Simulation summary

Formula	Space group	Case	Theory	Remark	Result	experiment
Pt3S4Sn	Pmmm	-	MS2	-	density of states within about 0.2 eV of the Fermi level 0.151 states/eV per atom	-
h-BN	-	+1.2% biaxial strain in the (0001) plane	GW (G0W0 from PBE)	-	theoretical smallest direct gap 5.063 eV	BN (hexagonal (layered), P63/mmc): smallest direct gap 6.42 eV (film, 300 K, photocurrent excitation spectroscopy)
Al2CaO6Zr	P4/mmm	-	DFT (PBE)	-	electron effective mass 0.61 m_e	-
CdS3Zn2	Cmc21	-	r2SCAN meta-GGA	-	hole mass (harmonic mean over directions) 0.463 m_e	-
Fe3Ag	Pm-3m	-	PET-OMat-S (machine-learned potential)	-	formation energy 0.32 eV/atom	-
FO2Ta	P42/mmc	+1.5% biaxial strain in the (001) plane	SCAN	-	theoretical band gap 2.31 eV	unstrained FO2Ta (perovskite-type with empty A site, Pm-3m): band gap 4.1 eV (powder, diffuse reflectance)
2H-SZn	-	+0.8% uniaxial strain along [11-20]	DFT (PBEsol)	-	lattice constant a 3.782 Å; lattice constant c 6.202 Å; density 4.189 g/cm³; mean distance to the nearest neighbour 2.321 Å; shortest distance from S to its first shell of neighbours 2.321 Å; longest distance from S to its first shell of neighbours 2.325 Å	unstrained SZn (wurtzite 2H, P63mc): density 4.089 g/cm³ (X-ray density); unstrained SZn (wurtzite, P63mc): a = 3.811, c = 6.234 Å (300 K)
Ba2AuGaO4	P4/mmm	-	DFT (PBE)	-	density 7.245 g/cm³; mean distance to the nearest neighbour 2.317 Å; lattice constant a 4.287 Å; lattice constant c 7.551 Å; mean distance from the Ba site to its 8 nearest neighbours 2.856 Å	-
PdPtSi2	Pmc21	+2% biaxial strain in the (001) plane	AM05	-	theoretical band gap 0.00 eV	-
BaSrZr2O6	Fm-3m	-	DFT (PBEsol)	-	electron effective mass 0.48 m_e	-
AlF3	Pm-3m	+1.5% biaxial strain in the (111) plane, other dimensions held	DFT (PBE)	-	theoretical band gap 7.39 eV	unstrained AlF3 (R-3c): band gap 11.0 eV (approximate value)
GaLaO4Sr	I4mm	+1.5% biaxial strain in the (110) plane	WC	-	electron effective mass 0.72 m_e	-
LaO3Y	P3m1	+1.5% biaxial strain in the (10-10) plane	DFT (PBE)	doubtful	hole mass (harmonic mean over directions) 1.194 m_e	-
AlLuNiRe	F-43m	+3.6% biaxial strain in the (001) plane	DFT (PBEsol)	-	volume 15.9 Å³/atom	-
HfO8TiW2	Cmm2	-	r2SCAN meta-GGA	-	density of states within about 0.4 eV of the Fermi level 0.398 states/eV per atom	-
CoFeMn2	Pmmm	+1% biaxial strain in the (001) plane	DFT-LDA	-	magnetic moment 1.57 μB/atom	-